{"formula": "WNbO₄", "sg": "Cmmm, orthorhombic", "case": "+3% biaxial strain parallel to (001)", "xc": "PBEsol", "density of states within about 0.2 eV of the Fermi level [states/eV per atom]": 0.482, "energy relative to the unstrained cell [meV/atom]": 34.34, "mean in-plane stress, positive in tension [GPa]": 15.71}
{"formula": "MnFeCo3Pd3", "sg": "R-3m", "xc": "WC", "density of states within about 0.2 eV of the Fermi level [states/eV per atom]": 0.989, "spin polarisation near the Fermi level [%]": -49.29, "largest spin moment on one atom [μB]": 3.231}
{"formula": "Mg₃Ag₄In", "sg": "R3̄m, rhombohedral", "case": "+1% biaxial strain parallel to (0001)", "xc": "PBEsol", "density of states within about 0.2 eV of the Fermi level [states/eV per atom]": 0.252, "energy relative to the unstrained cell [meV/atom]": 1.900, "mean in-plane stress, positive in tension [GPa]": 1.677}
{"formula": "V₃InN₄", "sg": "Pm3̄m, cubic", "xc": "PBE", "remark": "not the ground state", "density of states within about 0.2 eV of the Fermi level [states/eV per atom]": 0.767, "spin polarisation near the Fermi level [%]": 64.51, "shear modulus (Hill average) [GPa]": 113.4, "Young's modulus (Hill average) [GPa]": 290.9, "elastic constant C12 [GPa]": 143.8, "elastic constant C44 [GPa]": 110.1}
{"formula": "CuGe2SnO5", "sg": "P3m1", "case": "+1.5% biaxial strain in the (0001) plane, other dimensions held", "xc": "rev-vdW-DF2", "density of states within about 0.2 eV of the Fermi level [states/eV per atom]": 0.263, "spin polarisation near the Fermi level [%]": -35.76, "largest spin moment on one atom [μB]": 0.141, "energy relative to the unstrained cell [meV/atom]": 4.916, "mean in-plane stress, positive in tension [GPa]": 3.744}
{"formula": "KFeSSe", "sg": "Cc", "case": "+3.6% biaxial strain in the (001) plane", "xc": "PBE", "remark": "not the ground state", "density of states within about 0.2 eV of the Fermi level [states/eV per atom]": 0.531, "spin polarisation near the Fermi level [%]": 51.59, "largest spin moment on one atom [μB]": 2.225, "energy relative to the unstrained cell [meV/atom]": 5.550, "mean in-plane stress, positive in tension [GPa]": 0.884}
{"formula": "KLaTiNbO₆", "sg": "F4̄3m, cubic", "xc": "r2SCAN", "density of states within about 0.2 eV of the Fermi level [states/eV per atom]": 0.210}
{"formula": "SnReS₃Se", "sg": "P3m1, trigonal", "xc": "PBE", "density of states within about 0.2 eV of the Fermi level [states/eV per atom]": 0.403, "spin polarisation near the Fermi level [%]": 65.11, "largest spin moment on one atom [μB]": 0.913}
{"formula": "zinc-blende GaBi", "sg": "F-43m", "xc": "PBE+D3", "density of states within about 0.2 eV of the Fermi level [states/eV per atom]": 0.106, "shear modulus (Hill average) [GPa]": 21.28, "Young's modulus (Hill average) [GPa]": 54.36, "elastic constant C11 [GPa]": 59.39, "elastic constant C12 [GPa]": 31.39, "elastic constant C44 [GPa]": 28.17}
{"formula": "Sn₃Bi₂", "sg": "Pn3̄m, cubic", "case": "fixed Cd₃Bi₂ cell", "xc": "PBEsol", "remark": "doubtful: the k-mesh, or the interpolation on it, may be too coarse", "density of states within about 0.2 eV of the Fermi level [states/eV per atom]": 0.318}
{"formula": "NbSe₂", "case": "freestanding sheet, biaxial in-plane strain ε = +2%", "xc": "LDA", "density of states within about 0.2 eV of the Fermi level [states/eV per atom]": 0.892, "energy relative to the unstrained cell [meV/atom]": 9.757, "mean in-plane stress, positive in tension [N/m]": 2.447}
{"formula": "Ni", "sg": "Im3̄m, cubic", "xc": "LDA (VWN)", "density of states within about 0.2 eV of the Fermi level [states/eV per atom]": 1.863, "mean Fermi velocity [10⁵ m/s]": 2.554, "spin polarisation near the Fermi level [%]": -45.07, "largest spin moment on one atom [μB]": 0.458, "observed": "Ni (Fm-3m): ordered moment 0.6 μB (for Ni, reduced to saturation at 0 K)"}
{"formula": "TiMoN₂", "sg": "P3̄m1, trigonal", "xc": "r2SCAN+rVV10", "density of states within about 0.2 eV of the Fermi level [states/eV per atom]": 0.318}
{"formula": "Pb2CuTlO5", "sg": "P4/mmm", "xc": "AM05+U", "density of states within about 0.2 eV of the Fermi level [states/eV per atom]": 0.426}
{"formula": "Li₂TaO₂", "sg": "P3̄m1, trigonal", "xc": "PBEsol", "density of states within about 0.2 eV of the Fermi level [states/eV per atom]": 0.176}
{"formula": "FePt₂Co", "sg": "P4/mmm, tetragonal", "xc": "revTPSS", "density of states within about 0.2 eV of the Fermi level [states/eV per atom]": 0.532, "mean Fermi velocity [10⁵ m/s]": 4.825, "spin polarisation near the Fermi level [%]": -27.49, "largest spin moment on one atom [μB]": 3.056}